First-principles data

Task: estimate the PBEsol result for Sn₃Si (I4̄2d).
Answer: lattice constant a 7.895 Å, lattice constant c 6.139 Å, density 6.670 g/cm³, mean distance to the nearest neighbour 2.818 Å and shortest distance between two atoms 2.735 Å

Task: estimate the rev-vdW-DF2 result for WMoSeTe3 (C2/m).
Answer: lattice constant a 28.44 Å, lattice constant b 3.479 Å, lattice constant c 6.016 Å, density 8.443 g/cm³, mean distance to the nearest neighbour 2.640 Å and β of the conventional cell 101.4 °

Task: estimate the PBE result for TaV (Cmmm).
Answer: lattice constant a 3.216 Å, lattice constant b 4.572 Å, lattice constant c 4.384 Å, density 11.95 g/cm³, mean distance to the nearest neighbour 2.719 Å and shortest distance between two atoms 2.719 Å

Q: What does PBE+D3(BJ) give for tantalum at the zirconium position in Zr₂TiSnN₄Cl₄ (Fmm2) (1 of 6 replaced)?
A: The lattice constant a is 6.945 Å, the lattice constant b is 8.135 Å, the lattice constant c is 16.08 Å, the mean distance from the doped site to its 4 nearest neighbours is 2.025 Å and the change in volume per atom is -0.261 %.

Task: estimate the PBEsol result for GeSiO₄ (P2₁).
Answer: lattice constant a 4.999 Å, lattice constant b 5.038 Å and lattice constant c 7.036 Å

Q: What does PBE give for Si substituting for Ga in InGaN2 (P3m1) (1 in 9)?
A: The lattice constant a is 3.389 Å, the lattice constant c is 5.568 Å, the mean distance from the doped site to its 4 nearest neighbours is 1.828 Å and the change in volume per atom is -0.425 %.

Task: estimate the PBE result for PbCdSeTe (Cm).
Answer: lattice constant a 7.558 Å, lattice constant b 4.361 Å, lattice constant c 7.536 Å, density 7.468 g/cm³, mean distance to the nearest neighbour 3.005 Å and mean distance from Se to its 6 nearest neighbours 3.022 Å

Task: estimate the PBE result for AsAlO₃ (R3m).
Answer: lattice constant a 5.351 Å, lattice constant c 7.013 Å, density 4.293 g/cm³, mean distance to the nearest neighbour 1.853 Å and mean distance from As to its 3 nearest neighbours 1.860 Å

Q: What does PBE give for nitrogen at the oxygen position (site 1 of 5) in Y₂GeSiO₇ (Cm) (1 of 21 replaced)?
A: The lattice constant a is 7.019 Å, the lattice constant b is 9.167 Å, the lattice constant c is 4.894 Å, the mean distance from the doped site to its nearest neighbour is 1.818 Å and the change in volume per atom is 0.625 %.

Task: estimate the PBEsol result for Zr substituting for Ti (site 2 of 2) in HfTi3N4 (R-3m) (1 in 12).
Answer: lattice constant a 3.056 Å, lattice constant c 29.72 Å, mean distance from the doped site to its 6 nearest neighbours 2.198 Å and change in volume per atom 1.778 %

Task: estimate the r2SCAN result for GeSi2 (P3m1).
Answer: lattice constant a 3.896 Å, lattice constant c 9.535 Å, density 3.412 g/cm³, mean distance to the nearest neighbour 2.375 Å and shortest distance between two atoms other than H 2.352 Å

Task: estimate the r2SCAN result for boron at the carbon position (site 3 of 6) in NbSi₅C₆ (P3m1) (16.7% B-doped).
Answer: lattice constant a 3.122 Å, lattice constant c 15.92 Å, mean distance from the doped site to its 4 nearest neighbours 2.079 Å and change in volume per atom 1.945 %

Q: What does PBE give for marcasite-type copper diselenide?
A: The lattice constant a is 5.061 Å, the lattice constant b is 6.227 Å and the lattice constant c is 3.813 Å.
Experimentally, CuSe2 (Pnnm) has a = 5.023, b = 6.196, c = 3.747 Å (on the paper's own axes).

Task: estimate the PBE result for CaPtO3 (Cmcm).
Answer: lattice constant a 3.183 Å, lattice constant b 9.994 Å and lattice constant c 7.426 Å
In the lab, CaPtO3 (Cmcm) shows a = 3.126, b = 9.92, c = 7.351 Å (on the paper's own axes).

Q: What does PBEsol give for WZ aluminum arsenide?
A: The lattice constant a is 4.011 Å, the lattice constant c is 6.591 Å, the density is 3.685 g/cm³, the mean distance to the nearest neighbour is 2.459 Å and the shortest distance between two atoms is 2.459 Å.
Measurements on AlAs (phase not stated) find a density of 3760 kg/m³ (4 K).

Q: What does PBEsol give for In₄PAs₃ (Pm)?
A: The lattice constant a is 7.005 Å, the lattice constant b is 4.255 Å, the lattice constant c is 7.377 Å, the density is 5.400 g/cm³, the mean distance to the nearest neighbour is 2.593 Å and the β of the conventional cell is 90.02 °.

Q: What does PBE give for antimony at the titanium position in vacancy-ordered double perovskite rubidium hexachlorotitanate (1 of 4 replaced)?
A: The lattice constant a is 10.30 Å, the mean distance from the doped site to its 6 nearest neighbours is 2.537 Å and the change in volume per atom is 1.909 %.

Task: estimate the PBEsol result for dimolybdenum nitride (Mo₂N) (R3̄m).
Answer: lattice constant a 2.875 Å, lattice constant c 14.79 Å, density 9.687 g/cm³, mean distance to the nearest neighbour 2.129 Å and shortest distance between two atoms 2.129 Å
Experiment gives Mo2N (cubic, Fm-3m) a density of 9.46 g/cm³ (298 K).

Task: estimate the PBE+D3(BJ) result for bismuth at the sulfur position (site 4 of 5) in Hf₃S₅Se (P3m1) (5% Bi-doped).
Answer: lattice constant a 3.611 Å, lattice constant c 17.83 Å, mean distance from the doped site to its 3 nearest neighbours 2.987 Å and change in volume per atom 1.878 %

Q: What does PBEsol give for PdNiSn₂ (Pmn2₁)?
A: The lattice constant a is 3.859 Å, the lattice constant b is 6.033 Å, the lattice constant c is 6.080 Å, the density is 9.442 g/cm³, the mean distance to the nearest neighbour is 2.587 Å and the shortest distance between two atoms is 2.586 Å.

Q: What does PBE+D3(BJ) give for VPBr (P6₃mc)?
A: The lattice constant a is 3.275 Å, the lattice constant c is 11.73 Å, the density is 4.935 g/cm³, the mean distance to the nearest neighbour is 2.418 Å and the mean spacing of the layers is 5.863 Å.

Q: What does PBE give for silicon at the gallium position in GaAlNAs (R3m) (1 of 7 replaced)?
A: The lattice constant a is 3.568 Å, the lattice constant c is 18.05 Å, the mean distance from the doped site to its nearest neighbour is 1.794 Å and the change in volume per atom is -0.150 %.

Task: estimate the PBE result for phi-AgIn₂ (I4/mcm).
Answer: lattice constant a 6.946 Å, lattice constant c 5.817 Å, density 7.987 g/cm³, mean distance to the nearest neighbour 2.971 Å and shortest distance between two atoms 2.909 Å
Measurements on it find a = 6.883, c = 5.615 Å (CuAl2 type).

Q: What does PBE give for Si2GeO6 (C2)?
A: The lattice constant a is 8.804 Å, the lattice constant b is 5.005 Å and the lattice constant c is 5.576 Å.